Task: estimate the PBEsol result for Ca8Pd (space group Fm-3m) (wavelength: 633, thickness: 10).
Answer: CIELAB b* 11, chroma 11, solar absorptance of a flat surface 30 %, visible light transmittance of a film 10 nm thick 61 %, spectral bandwidth of optical hyperbolicity 0.00 eV and reflectance contrast between polarisations at 633 nm 0 points

Q: What does r2SCAN+rVV10 give for SnSeS (space group P-3m1, #164)?
A: The crystal density is 5.15 g/cm³, the ΔE vs. competing phases is 11 meV/atom and the atomization energy per atom is 3.55 eV per atom.

Q: What does perturbation theory (r2SCAN) give for NaBiTeSe (space group R3m) (temperature: 900, bands: hse06, carriers: holes, doping: 19)?
A: The high-frequency dielectric constant used as input to AMSET is 10.7.

Q: What does r2SCANh, of the electrons alone, at long wavelengths give for Al9Mg5YC10 (space group P1, #1)?
A: The refractive index (RI) is 2.762 and the double refraction is 0.234.

Task: estimate the r2SCAN+rVV10 result for the (1 0 0) facet of titanium diphosphate (TiP2O7) (space group Pc, #7) (remark: may be polar).
Answer: γ_surf 0.6 J m⁻²

Q: What does r2SCAN+rVV10 give for GaRu4Ge3 (space group P4/mmm, #123)?
A: The net spin moment is 0.0 μB per atom.

Task: estimate the r2SCAN+U result for NiZn7O8 (space group R3m, #160).
Answer: largest local moment 1.66 μ_B, Js 0.00 T and min(E_non-FM) − EFM -1 meV per magnetic atom

Q: What does r²SCAN give for Be2Os (space group I4/mmm, #139)?
A: The formation energy from the elements is -0.1 eV per atom.

Q: What does r²SCAN give for sodium vanadium trioxide (NaVO3) (space group R3c, #161)?
A: The volume per atom is 11 A^3/atom.
In the lab, NaVO3 (Cc) shows a volume of 13.74 Å³/atom (diffraction).

Task: estimate the r2SCAN+rVV10 result for a (2 1 0)-oriented In11YN12 surface (space group Cmc2_1, #36).
Answer: γ_surf 1.7 J m⁻²

Task: estimate the r2SCANh result for AlIn2P3 (space group P3m1, #156).
Answer: static dielectric constant 11

Q: What does HSEsol give for MgIn4Se7 (space group C2)?
A: The formation energy from the elements is -0.8 eV per atom.

Task: estimate the HSE06 result for Nb3TaO6 (space group R-3, #148).
Answer: net spin moment 0.0 μB per atom

Q: What does r²SCAN give for TiCs4SiAs4 (space group I222, #23) (temperature: 300)?
A: The highest principal lattice thermal conductivity (LTC) at room temperature from an r2SCAN phonon BTE calculation is 1.32 W/m-K, the average lattice thermal conductivity κL at room temperature without isotope scattering (Boltzmann transport equation, r2SCAN) is 0.65 W/m-K, the r2SCAN BTE 4ph share of heat-carrying phonon scattering at room temperature is 10.9 %, the phonon mean free path at 50% cumulative lattice thermal conductivity at room temperature (BTE, r2SCAN) is 5.1 nm, the lattice contribution to the thermal conductivity along a at room temperature (Boltzmann transport, r2SCAN functional) is 0.35 W/m-K and the b-axis κl at room temperature obtained by solving the BTE with the r²SCAN functional is 0.25 W/m-K.

Task: estimate the r2SCAN, for one domain at 0 K result for silicon(IV) oxide (SiO2) (space group P6_1, #169).
Answer: absolute value of the piezoelectric charge constant d33 along the c axis 0.8 pC/N

Task: estimate the r2SCAN+U result for V3Ir2AlO12 (space group Imm2, #44) (temperature: 300, grain: 50).
Answer: r2SCAN+U BTE 4ph share of heat-carrying phonon scattering at room temperature 2.0 % and mean free path at which the normalized cumulative κph reaches 0.5 at room temperature in r²SCAN+U BTE calculations 174.3 nm

Q: What does PBEsol give for In2CsSbAs (space group Pmmn, #59)?
A: The resistivity ρ at 300 K is 37 μΩ-cm.

Task: estimate the HSE06 result for WZnN2 (space group P6_3/mmc, #194).
Answer: calculated band gap Eg 1.0 eV

Task: estimate the r2SCAN+rVV10 result for the (11-26) surface of NF3 (space group R3c).
Answer: γ_surf 0.1 J m⁻²

Q: What does r²SCAN give for Rh3Pt4PbO8 (space group R-3m, #166)?
A: The r2SCAN electron-phonon resistivity at room temperature in the lowest-resistivity direction is 45.63 μΩ-cm, the ratio of the largest to the smallest principal resistivity calculated with r2SCAN is 22.55, the r2SCAN electron-phonon resistivity at 77 K in the Ziman approximation is 15.28 μΩ-cm, the temperature coefficient of resistivity (TCR) due to electron-phonon scattering at room temperature, calculated with r2SCAN is 0.350 % per K, the Drude relaxation time at room temperature is 8.1 fs and the unscreened plasma frequency ωp from the r²SCAN functional is 3.00 eV.

Q: What does r2SCAN+rVV10 with independent particles and G0W0's gap give for chalcopyrite lithium indium ditelluride (gap: G0W0, wavelength: 589, thickness: 500)?
A: The spread in the absorption edge across light polarizations is 0.08 eV, the α(589 nm) is 0.00 per μm, the theoretical maximum solar cell efficiency for a film 500 nm thick is 7.1 % and the ion-clamped dielectric constant within the independent-particle approximation (IPA) is 6.13.

Task: estimate the Boltzmann equation in the hybrid HSE06 result for GeV2O6 (space group P-1).
Answer: relative coherence contribution to the lattice thermal conductivity at room temperature (BTE, HSE06) 3.70 % and HSE06 mean relative line width of the phonon modes at room temperature from the Peierls-Boltzmann equation 2.02 %

Task: estimate the Boltzmann equation in r2SCAN+rVV10, with Hg's mass set to 24.3 result for ZnCdHg2Se4 (space group I-42m, #121) (temperature: 300, mass of: Hg, mass: 24.3).
Answer: r²SCAN BTE mode-averaged phonon linewidth normalized by frequency at room temperature with mass substitution on one element 8.37 %

Q: What does r²SCAN give for ZnGe2Cl6 (space group P-31m, #162)?
A: The crystal density is 3.05 g/cm³, the ΔE vs. competing phases is 94 meV/atom and the atomization energy per atom is 2.87 eV per atom.

Q: What does r2SCAN+rVV10 give for CdMgSb4 (space group F222, #22)?
A: The volume per atom is 31 A^3/atom.

Q: What does r²SCAN give for AlBe3CuO5 (space group R3m, #160)?
A: The bulk modulus B is 209 GPa.

Task: estimate the PBEsol result for CaThTa2O8 (space group C2).
Answer: volume per atom 13 A^3/atom

Task: estimate the r²SCAN result for the (001) surface of Mg2ZnGa (space group I4/mcm).
Answer: E_vac − EF 4.0 eV

Q: What does r2SCAN+rVV10 give for NaAgIn2Se4 (space group P2/c)?
A: The calculated band gap Eg is 0.4 eV.

Q: What does r2SCAN+rVV10 give for Bi3SbSe3 (space group P2_1/m, #11)?
A: The formation energy from the elements is -0.2 eV per atom.

Task: estimate the r2SCAN+rVV10 result for dipotassium pentaselenide (K2Se5) (space group Cmcm, #63).
Answer: shear modulus 12 GPa and tensile modulus 31 GPa

Q: What does r2SCAN+rVV10 give for GaSbSe3 (space group R3m)?
A: The shear modulus is 17 GPa and the tensile modulus is 43 GPa.